DFT results

| Compound | Space group | Case | Method | Remark | Calculated E_gap [eV] | measured |
|---|---|---|---|---|---|---|
| ZrScRh10 | C2/m | - | optB88-vdW | - | 0.00 | - |
| CaLaIrCu | Amm2 | - | MS1 | - | 0.00 | - |
| TiSnS4 | P3m1 | -1% biaxial strain in the (0001) plane | HSE06+D3(BJ) | - | 1.13 | - |
| LaTiPt2Al | I-4m2 | - | r2SCAN | - | 0.00 | - |
| HfZrSnS6 | Cm | - | CAM-B3LYP | - | 4.44 | - |
| BiSbS2F2 | Pmn2_1 | - | HSE06+D3(BJ) | - | 2.37 | - |
| SnZrSe4 | I-4 | - | r2SCAN | - | 1.24 | - |
| barium platinate | Cmcm | - | PBEsol | - | 0.65 | - |
| AgCuO2 | Pmna | - | HSE06 | doubtful: the run may have ended in a false, metastable or unconverged electronic or spin state | 0.00 | - |
| Pb3Ge7 | R3m | - | HSE06 | - | 0.00 | - |
| Na2SrSiO4 | I-42m | - | HSE06 | - | 5.58 | - |
| CuBr3 | R-3m | - | PBEsol | - | 0.00 | - |
| GeSiC2 | R3m | - | HSE06 | - | 1.13 | - |
| In2TlAl2Sb5 | Imm2 | under an applied pressure of 1.5 GPa | HSE06 | - | 0.65 | - |
| Pt3Se4Te2 | P3m1 | -0.8% [11-20] uniaxial strain | HSE06+D3(BJ) | - | 0.00 | - |
| Ba2LaRuO6 | R-3 | (0001) biaxial strain, ε = +0.75% | HISS | not the ground state | 3.22 | - |
| H3OCl | R3m | - | TM | - | 5.37 | - |
| Ni5Pb | Cmmm | - | r2SCAN | - | 0.00 | - |
| SnPt2S4Se2 | P3m1 | -1.5% [1-100] uniaxial strain | HSE06+D3(BJ) | - | 0.75 | - |
| TaPt | Cmcm | +3% biaxial strain in the (010) plane | r²SCAN+SOC | - | 0.00 | unstrained TaPt (phase not stated): band gap = 0 eV (a metal, no gap) |
| Na4Br3F | Pm-3m | - | HSE06 | - | 5.75 | - |
| tellurium disulfide | C2 | - | DD-RSH-CAM | - | 1.90 | - |
| Sc3AlN4 | Pm-3m | under an applied pressure of 20 GPa | PBEsol | doubtful: the gap is so narrow that the bands may be crossed or inverted | 0.12 | - |
| LaYTl2Te3S | Pm | - | PBEsol | - | 0.86 | - |
| tungsten diboride | Pmmn | - | r²SCAN+SOC | - | 0.00 | WB2 (P63/mmc): band gap = 0 eV (metallic, no gap) |
| NiPtSn2 | P-3m1 | - | r2SCAN | - | 0.00 | - |
| BaVN2 | P4/nmm | - | HSE06 | - | 0.00 | - |
| Zn2Pb2AsP2Sb | C2 | - | r²SCAN+rVV10 | - | 0.00 | - |
| WNbC2 | R3m | - | HSE12s+SOC | - | 0.00 | - |
| BaCaSi4 | I-4m2 | - | PBEsol | - | 0.00 | - |
| Pb2Fe2OS2F2 | I4/mmm | (001) biaxial strain, ε = -1% | LDA | - | 0.00 | - |
| Cs2HgGeSe4 | I-42m | - | HSE06 | - | 2.62 | - |